Simulation summary

Compound  Space group  System  Method  Remark  Result  expt.
PbSiC<sub>2</sub>  Pmm2, No. 25  -  r2SCAN+rVV10  -  cell length a 2.671 Å; length of lattice vector b 3.138 Å; c-axis lattice parameter 7.482 Å; crystallographic density D<sub>x</sub> 6.867 g/cm^3; ⟨d<sub>NN</sub>⟩ 1.889 Å; d<sub>min</sub>(Pb–first shell) 2.520 Å  -
HgI  P6<sub>3</sub>mc, No. 186  0.5 GPa  r2SCAN+D3(BJ)  -  average volume per atom 37.1 Å³/atom  HgI (I4/mmm) at ambient pressure: volume 35.39 Å³/atom (diffraction)
BaPbCl4  P4/mmm  -  LDA  without LO-TO splitting  highest optical phonon frequency at Γ 218 cm-1  -
C<sub>12</sub>Cl<sub>8</sub>N<sub>4</sub>Se<sub>2</sub>  C2/m, No. 12  -  HSE06+D3(BJ)  doubtful  electron band mass 7.88 m_0  -
Co<sub>3</sub>Ge  Pm-3m, No. 221  -  GGA-PBEsol  -  net spin moment 0.70 μB/atom  -
In<sub>2</sub>Au<sub>3</sub>  R-3m, No. 166  -  r²SCAN  -  theoretical VBM–CBM gap 0.00 eV  -
Pt<sub>4</sub>Rh<sub>5</sub>  I4/mmm, No. 139  uniaxially strained by -0.75% along [110]  r²SCAN  -  mean transverse strain ε<sub>trans</sub> 0.264 %  -
Mn<sub>2</sub>WGe  P4/mmm, No. 123  biaxial ε<sub>∥</sub> = +0.75%, (001) plane  SevenNet-0 (machine-learned potential)  doubtful: it relaxed to a cell whose proportions differ from the given one's by over 8%  strain energy per atom 0.651 meV per atom; mean in-plane normal stress in the tension-positive convention 1.047 GPa  -
Ni<sub>5</sub>Nb<sub>3</sub>Ti<sub>2</sub>  P4/mmm, No. 123  -  rVV10  doubtful: it includes the strain energy of another functional's geometry  ΔH<sub>f</sub> -0.23 eV/atom  -
Bi<sub>2</sub>Ti<sub>6</sub>P  P-62m, No. 189  -  MACE-MPA-0 (machine-learned potential)  -  C44 72.77 GPa; ν<sub>VRH</sub> 0.285; longitudinal sound velocity v<sub>l</sub> (polycrystalline) 4.999 km/s; polycrystalline transverse sound velocity 2.743 km/s; θ<sub>D</sub> from the mean sound velocity 347.3 K  -
Ba4Zn2PNAs2  Pm  -  GGA-PBEsol  -  theoretical VBM–CBM gap 0.39 eV  -
PbU  Pm-3m, No. 221  -  HSE  -  D(E) averaged from about 0.2 eV below to about 0.2 eV above E<sub>F</sub> 0.575 states/eV per atom; spin polarization ratio near the Fermi energy 15.94 %; highest spin magnetic moment among all atomic sites 2.985 Bohr magnetons  -